{"compound": "Mg₂HgIn₂Si", "space_group": "No. 6", "method": "PBEsol", "density [g cm⁻³]": 6.415, "nearest-neighbor distance averaged over all atoms [Å]": 2.800, "cell length a [Å]": 7.382, "unit-cell parameter b [Å]": 4.128, "c [Å]": 8.614, "conventional unit-cell parameter β [°]": 91.42}
{"compound": "D022 VPt₃", "method": "PBE", "remark": "not the ground state", "volume [Å³ per atom]": 15, "observed": "volume 14.36 Å³/atom (diffraction)"}
{"compound": "W₃MoSi₈", "space_group": "No. 12", "method": "PBEsol", "cell length a [Å]": 12.40, "unit-cell parameter b [Å]": 3.203, "c [Å]": 8.457, "density [g cm⁻³]": 9.013, "nearest-neighbor distance averaged over all atoms [Å]": 2.594, "conventional unit-cell parameter β [°]": 106.9}
{"compound": "Co₂GeSi", "space_group": "No. 123", "method": "r2SCAN", "D(E) averaged from about 0.2 eV below to about 0.2 eV above EF [states/eV per atom]": 0.382, "Fermi velocity averaged over the Fermi surface [10⁵ m/s]": 4.736, "spin polarisation near the Fermi level [%]": -21.18, "largest atomic spin magnetic moment [μ_B]": 0.800}
{"compound": "alpha-cristobalite silica", "system": "under biaxial strain of +1.5% in the (001) plane, other dimensions fixed", "method": "PBEsol", "remark": "without LO-TO splitting", "highest-frequency Γ mode without LO–TO splitting [cm^-1]": 1188, "observed": "unstrained SiO2 (P41212): highest zone-centre phonon 1196 cm⁻¹ (powder, infrared spectroscopy)"}
{"compound": "rock-salt lithium hydride", "system": "(001)-plane biaxial strain: +2%", "method": "HSE06@PBE", "theoretical energy gap [eV]": 3.7}
{"compound": "PtPb4", "space_group": "P4/nbm", "method": "PBE", "remark": "doubtful: the k-mesh, or the interpolation on it, may be too coarse", "D(E) averaged from about 0.2 eV below to about 0.2 eV above EF [states/eV per atom]": 0.501}
{"compound": "KLaZr₂O₆", "space_group": "No. 123", "system": "at a pressure of 2.5 GPa", "method": "PBE0@PBE", "theoretical Eg^dir [eV]": 5.851}
{"compound": "HSnPO₃", "system": "nanosheet, uniaxially strained in-plane by +2.25%, normal to a shortest lattice vector", "method": "r2SCAN", "electron affinity χ [eV]": 1.8}
{"compound": "Pb₃ZrTi₂O₉", "space_group": "No. 8", "system": "(001)-plane biaxial strain: +0.5%", "method": "PBEsol", "theoretical Eg^dir [eV]": 2.521}
{"compound": "W₂Mo", "space_group": "No. 67", "method": "LDA", "theoretical energy gap [eV]": 0.0}
{"compound": "dinickel germanide", "space_group": "No. 194", "method": "PBE", "volume [Å³ per atom]": 12}
{"compound": "Ti₂PtPdSi₄", "space_group": "No. 6", "system": "+2% [010] uniaxial strain, lateral dimensions fixed", "method": "r2SCAN", "nearest-neighbor distance averaged over all atoms [Å]": 2.443, "shortest Ti nearest-neighbour distance [Å]": 2.435, "d_max from Ti to its first coordination shell [Å]": 2.864}
{"compound": "WCu", "space_group": "No. 123", "system": "(001)-plane biaxial strain: -2%", "method": "PBEsol", "remark": "without LO-TO splitting", "highest-frequency Γ mode without LO–TO splitting [cm^-1]": 245}
{"compound": "IrCo", "space_group": "No. 166", "system": "(11-20)-plane biaxial strain: -0.8%", "method": "SevenNet-l3i5 (machine-learned potential)", "volume [Å³ per atom]": 13}
{"compound": "Zr₂AlN₃", "space_group": "No. 139", "method": "PBE", "volume [Å³ per atom]": 11}
{"compound": "In4Sb3P", "space_group": "P-43m", "system": "on the lattice of Ga4Sb3P", "method": "PBEsol", "nearest-neighbor distance averaged over all atoms [Å]": 2.502, "average In-site bond length (4 nearest neighbors) [Å]": 2.577}
{"compound": "Ca₂AuScO₄", "space_group": "No. 123", "method": "RPBE", "formation energy per atom [eV/atom]": -2.1}
{"compound": "LiVF₃", "space_group": "No. 148", "system": "(0001)-plane biaxial strain: -1.5%", "method": "WC", "magnetization M [μB per atom]": 0.0}
{"compound": "CdHgZn₂S₄", "space_group": "No. 156", "system": "(0001)-plane biaxial strain: -1.2%", "method": "PBEsol", "remark": "without LO-TO splitting", "highest-frequency Γ mode without LO–TO splitting [cm^-1]": 339}
{"compound": "CrNiAs", "space_group": "P-62m", "method": "PBE", "formation energy per atom [eV/atom]": -0.2}
{"compound": "Nb2CN", "space_group": "P3m1", "system": "+3.6% uniaxial strain along [1-100]", "method": "PW91", "D(E) averaged from about 0.2 eV below to about 0.2 eV above EF [states/eV per atom]": 0.638, "Fermi velocity averaged over the Fermi surface [10⁵ m/s]": 3.914}
{"compound": "L11 PdPt", "space_group": "No. 166", "method": "PBEsol", "volume [Å³ per atom]": 15}
{"compound": "RuNi2Cu", "space_group": "R3m", "method": "WC", "magnetization M [μB per atom]": 0.2}